[MEAM (force field)] Li in Im-3m: volume = 22.0 Å³/atom; vs experimental value: volume = 21.63 Å³/atom (293 K, diffraction)
[rev-vdW-DF2] AlBN2 in Amm2: volume = 9.8 Å³/atom
[LDA] Ni4GeSi3 in Pm: volume = 11.9 Å³/atom
[rigid-ion Morse (force field)] ZrGeSi2O8 in Cmm2: volume = 9.7 Å³/atom